{"formula": "RbCl2F (010) surface", "sg": "Cm", "case": "11.5 Å slab", "xc": "GAM", "ionization energy [eV]": 6.09}
{"formula": "AgCuIn2Te4 (100) surface", "sg": "I-42m", "case": "9.5 Å slab", "xc": "r2SCAN", "ionization energy [eV]": 5.24}
{"formula": "MgCdHg2Te4", "sg": "R3m", "case": "(11-20) surface, 4.6 Å film", "xc": "PBEsol", "ionization energy [eV]": 5.28}
{"formula": "HgZn3S3Se (11-20) surface", "sg": "R3m", "case": "5.9 Å slab", "xc": "HISS", "ionization energy [eV]": 6.77}
{"formula": "Pb3Sn2SeTe4 (110) surface", "sg": "I4/mmm", "case": "9.5 Å slab", "xc": "optB88-vdW", "ionization energy [eV]": 4.59}
{"formula": "In2S3 (010) surface", "sg": "Fddd", "case": "8.0 Å slab", "xc": "PBEsol", "ionization energy [eV]": 5.93}
{"formula": "N2S3Cl2", "case": "Br at the S position (Br_{S}) (site 3 of 3) in a sheet, site fraction 1/15", "xc": "PBEsol", "remark": "doubtful", "ionization energy [eV]": 5.62}
{"formula": "WSTe", "case": "sheet", "xc": "PBEsol", "ionization energy [eV]": 5.00}
{"formula": "SrAg2Te2 (001) surface", "sg": "C2/c", "case": "6.8 Å slab", "xc": "LDA", "ionization energy [eV]": 4.69}
{"formula": "ScPdP", "sg": "Pnma", "case": "(010) surface, 7.6 Å film", "xc": "r2SCAN+SOC", "ionization energy [eV]": 4.19}
{"formula": "ordered WSe0.5Te1.5", "sg": "Pmc21", "case": "two-dimensional structure, 3L", "xc": "r2SCAN+rVV10", "remark": "doubtful", "ionization energy [eV]": 4.32}
{"formula": "As2O3", "sg": "C2", "case": "two-dimensional structure, 4L", "xc": "r2SCAN+rVV10", "ionization energy [eV]": 6.12}
{"formula": "Lu2S2Te (010) surface", "sg": "Immm", "case": "10.4 Å slab", "xc": "PBEsol", "ionization energy [eV]": 5.54}
{"formula": "SmRhO3 (100) surface", "sg": "Pnma", "case": "5.7 Å slab", "xc": "HSE06", "ionization energy [eV]": 5.11}
{"formula": "AgBr3", "sg": "R-3m", "case": "(11-20) surface, 8.4 Å film", "xc": "LDA", "ionization energy [eV]": 6.56}
{"formula": "Bi2Sb2S3Te3", "sg": "P2/m", "case": "sheet, 2 layers", "xc": "r2SCAN+D3(BJ)", "ionization energy [eV]": 5.16}
{"formula": "Pb3S2Se", "sg": "Immm", "case": "(100) surface, 10.5 Å film", "xc": "optPBE-vdW", "ionization energy [eV]": 4.56}
{"formula": "ordered PtS1.5Se0.5", "sg": "P21/m", "case": "two-dimensional structure, thickness 1 layer", "xc": "sX-LDA", "remark": "doubtful: this k-mesh is coarse for a metal", "ionization energy [eV]": 6.59}
{"formula": "BiTeS (001) surface", "sg": "C2/m", "case": "11.3 Å slab", "xc": "HSE06", "ionization energy [eV]": 4.68}
{"formula": "ScInS3", "sg": "Cmc21", "case": "two-dimensional structure, thickness 1 layer", "xc": "LDA", "ionization energy [eV]": 6.69}
{"formula": "GaAl3As3Sb (11-20) surface", "sg": "P3m1", "case": "6.1 Å slab", "xc": "HISS", "ionization energy [eV]": 5.83}
{"formula": "InTaO4 (100) surface", "sg": "Cmmm", "case": "13.5 Å slab", "xc": "r2SCAN+D3(BJ)-ATM", "ionization energy [eV]": 7.31}
{"formula": "Fr2PdBr6 (111) surface", "sg": "Fm-3m", "case": "18.6 Å slab", "xc": "BEEF-vdW", "ionization energy [eV]": 6.28}
{"formula": "Ge3Si", "sg": "Pmc21", "case": "(010) surface, 13.7 Å film, hydrogen-capped", "xc": "r2SCAN", "ionization energy [eV]": 4.37}
{"formula": "Rb2MgClBr3 (100) surface", "sg": "Immm", "case": "12.5 Å slab", "xc": "MS-B86bl", "ionization energy [eV]": 5.56}
{"formula": "RbAu2PSe4", "sg": "I222", "case": "(001) surface, 13.1 Å film", "xc": "HISS", "ionization energy [eV]": 6.12}
{"formula": "ordered K0.6Na0.4I (100) surface", "sg": "Immm", "case": "9.5 Å slab", "xc": "HSE06", "ionization energy [eV]": 6.12}
{"formula": "CaCrO3", "case": "film with its surfaces parallel to the (001) planes, ~8 Å thick, outermost O replaced by S", "xc": "HSE06", "ionization energy [eV]": 6.10}
{"formula": "BaSbO2Cl", "sg": "Cmcm", "case": "(100) surface, 5.8 Å film", "xc": "EV93", "ionization energy [eV]": 5.66}
{"formula": "ZrSe2 (100) surface", "sg": "Pca21", "case": "13.3 Å slab", "xc": "LAK", "ionization energy [eV]": 4.45, "measured": "ZrSe2 (P-3m1): ionisation energy 6.12 eV (single crystal, (001) face, photoemission)"}
{"formula": "InGa3Al2N6 (10-10) surface", "sg": "P31m", "case": "9.6 Å slab", "xc": "N12-SX", "ionization energy [eV]": 6.55}
{"formula": "SnTeS4", "sg": "C2/m", "case": "two-dimensional structure, 2L", "xc": "SG4", "ionization energy [eV]": 5.73}